First-principles data

Crystal  Symmetry  Case  Theory  Remark  Result  lab value
HfZnO3  No. 161  -  SevenNet-l3i5 (machine-learned potential)  -  VRH shear modulus G 72.45 GPa; isotropic Young's modulus in the Voigt–Reuss–Hill (VRH) scheme 186.5 GPa; elastic modulus C11 267.0 GPa; elastic modulus C12 111.1 GPa; elastic modulus C13 92.53 GPa; elastic modulus C33 205.0 GPa  -
beta-GaS  -  -  PBE+D3(BJ)  -  VRH shear modulus G 21.39 GPa; isotropic Young's modulus in the Voigt–Reuss–Hill (VRH) scheme 53.35 GPa; elastic modulus C11 109.9 GPa; elastic modulus C12 29.64 GPa; elastic modulus C13 10.73 GPa  C11 157 GPa (β, single crystal, Brillouin scattering), C12 33.2 GPa (β, single crystal, Brillouin scattering), C13 15 GPa (β, single crystal, Brillouin scattering)
NiPdSi2  No. 31  -  MACE-MPA-0 (machine-learned potential)  -  VRH shear modulus G 66.62 GPa; isotropic Young's modulus in the Voigt–Reuss–Hill (VRH) scheme 175.4 GPa  -
hexagonal CdS  -  -  PBE  -  VRH shear modulus G 17.08 GPa; isotropic Young's modulus in the Voigt–Reuss–Hill (VRH) scheme 46.30 GPa; elastic modulus C11 77.45 GPa; elastic modulus C12 44.43 GPa; elastic modulus C13 37.76 GPa  shear modulus 15 GPa, Young's modulus 42 GPa (hexagonal, polycrystal, 293 K), C11 84.31 GPa (wurtzite, single crystal, 300 K, adiabatic), C12 58.1 GPa (wurtzite, 300 K), C13 51 GPa
VTaCSi  R3m  -  SevenNet-l3i5 (machine-learned potential)  -  VRH shear modulus G 63.13 GPa; isotropic Young's modulus in the Voigt–Reuss–Hill (VRH) scheme 170.5 GPa; elastic modulus C11 246.2 GPa; elastic modulus C12 117.5 GPa; elastic modulus C13 180.2 GPa; elastic modulus C33 338.4 GPa  -
VBiO4  No. 65  -  PET-MAD-S 1.6 (machine-learned potential)  -  VRH shear modulus G 65.82 GPa; isotropic Young's modulus in the Voigt–Reuss–Hill (VRH) scheme 173.2 GPa; ν_VRH 0.315; polycrystalline P-wave velocity 5.898 km/s; aggregate shear-wave velocity VS 3.063 km/s; Debye temperature from elastic constants 436.5 K  -
Al2InNAs2  No. 119  -  PET-OMat-S (machine-learned potential)  -  VRH shear modulus G 35.82 GPa; isotropic Young's modulus in the Voigt–Reuss–Hill (VRH) scheme 93.55 GPa; elastic modulus C11 139.7 GPa; elastic modulus C12 51.79 GPa; elastic modulus C13 63.78 GPa; elastic modulus C33 93.64 GPa  -
wurtzite InSb  -  started as wurtzite  PET-MAD-S 1.6 (machine-learned potential)  -  VRH shear modulus G 20.38 GPa; isotropic Young's modulus in the Voigt–Reuss–Hill (VRH) scheme 52.92 GPa; elastic modulus C11 73.36 GPa; elastic modulus C12 32.33 GPa; elastic modulus C13 23.88 GPa; elastic modulus C33 86.33 GPa  InSb (F-43m): shear modulus 22.1 GPa (isotropic average of measured elastic constants); InSb (zincblende, F-43m): Young's modulus 61.9 GPa (isotropic polycrystal average)
AlLuSc2O6  No. 146  -  SevenNet-l3i5 (machine-learned potential)  -  VRH shear modulus G 79.62 GPa; isotropic Young's modulus in the Voigt–Reuss–Hill (VRH) scheme 206.3 GPa; elastic modulus C11 311.2 GPa; elastic modulus C12 151.0 GPa; elastic modulus C13 99.20 GPa; elastic modulus C33 227.2 GPa  -
Li2S  No. 194  -  WC  -  VRH shear modulus G 23.99 GPa; isotropic Young's modulus in the Voigt–Reuss–Hill (VRH) scheme 61.28 GPa; ν_VRH 0.277; polycrystalline P-wave velocity 6.544 km/s; aggregate shear-wave velocity VS 3.634 km/s  -
Pd2BaPSb  No. 99  -  PET-MAD-S 1.6 (machine-learned potential)  -  VRH shear modulus G 23.94 GPa; isotropic Young's modulus in the Voigt–Reuss–Hill (VRH) scheme 62.71 GPa; elastic modulus C11 121.4 GPa; elastic modulus C12 12.47 GPa; elastic modulus C13 43.92 GPa; elastic modulus C33 61.06 GPa  -
TaTiSi  No. 46  -  MACE-MPA-0 (machine-learned potential)  -  VRH shear modulus G 94.26 GPa; isotropic Young's modulus in the Voigt–Reuss–Hill (VRH) scheme 240.2 GPa; ν_VRH 0.274; polycrystalline P-wave velocity 5.811 km/s; aggregate shear-wave velocity VS 3.241 km/s; Debye temperature from elastic constants 427.7 K  -
Hg3Zn3Se2Te4  No. 156  -  PBEsol  doubtful  VRH shear modulus G 14.77 GPa; isotropic Young's modulus in the Voigt–Reuss–Hill (VRH) scheme 40.11 GPa; elastic modulus C11 65.02 GPa; elastic modulus C12 38.78 GPa; elastic modulus C13 32.74 GPa; elastic modulus C33 87.76 GPa  -
NbGe2  No. 63  -  PET-OMAD-S (machine-learned potential)  -  VRH shear modulus G 50.48 GPa; isotropic Young's modulus in the Voigt–Reuss–Hill (VRH) scheme 134.5 GPa; energy difference ΔE with respect to the Fddd phase 143.8 meV per atom; ν_VRH 0.333; polycrystalline P-wave velocity 4.979 km/s; aggregate shear-wave velocity VS 2.493 km/s  -
GaAl5N5P  P3m1  -  PET-OMAD-S (machine-learned potential)  -  VRH shear modulus G 84.78 GPa; isotropic Young's modulus in the Voigt–Reuss–Hill (VRH) scheme 216.6 GPa; elastic modulus C11 274.3 GPa; elastic modulus C12 111.7 GPa; elastic modulus C13 98.34 GPa; elastic modulus C33 295.5 GPa  -
Hg3PtSe3Te  No. 123  -  PET-MAD-S 1.6 (machine-learned potential)  -  VRH shear modulus G 20.53 GPa; isotropic Young's modulus in the Voigt–Reuss–Hill (VRH) scheme 55.77 GPa; elastic modulus C11 106.0 GPa; elastic modulus C12 39.53 GPa; elastic modulus C13 44.84 GPa; elastic modulus C33 120.5 GPa  -